[r2SCAN meta-GGA] ZnAl2Se4 (Pmm2): volumetric mass density = 4.24 g/cm^3, E_compound − E_competing phases = 51 meV/atom, cohesive energy per atom = 3.62 eV atom⁻¹; vs experiment: ZnAl2Se4 (I-4): density 4.37 g/cm³ (direct experimental density, not x-ray)
[HSE06 hybrid DFT] PdPt3S4 (P42/m): computed min. direct gap = 1.33 eV
[HSE06 hybrid DFT] ZrSeS (P3m1): computed Eg = 1.32 eV; vs experiment: ZrSeS (alloy, P-3m1): band gap 1.32 eV (optical absorption)
[r2SCAN+rVV10] Ba4LaSbTe4 (I4/mmm): atomic volume = 41.2 Å³ per atom
[r2SCAN+rVV10] In₃AsSe₃ (P3m1): volumetric mass density = 5.64 g/cm^3, E_compound − E_competing phases = 20 meV/atom, cohesive energy per atom = 3.29 eV atom⁻¹
[r2SCAN meta-GGA] LiBeP (P4/nmm), temperature: 600, doping: 20: electron m*_cond at n = 10²⁰ cm⁻³ and 600 K = 0.38 mₑ, complexity factor (n-type, 10²⁰ carriers/cm³, 600 K) = 2.6, maximum n-type power factor along the best axis at 600 K (τ = 10 fs) = 24.1 μW/(cm K²), transport effective mass of holes for p = 10²⁰ cm⁻³ at 600 K = 0.44 mₑ, Fermi surface complexity factor at 600 K for a hole concentration of 10²⁰ cm⁻³ = 3.1, doping-optimized p-type power factor along the most favorable axis at 600 K for a 10 fs scattering time = 28.5 μW/(cm K²)
[r2SCAN meta-GGA] cadmium niobate (Ima2): computed Eg = 2.58 eV
[r2SCAN meta-GGA] Al₆SiP (Fm3̄m): flat-surface solar absorptance = 10 %, Q_LSP (−ε′/ε″) at 532 nm = 2.21, R(532 nm) = 88 %, T_vis (daylight, 10 nm thick film) = 8 %, reflectivity difference ΔR between polarisations at λ = 532 nm = 0 points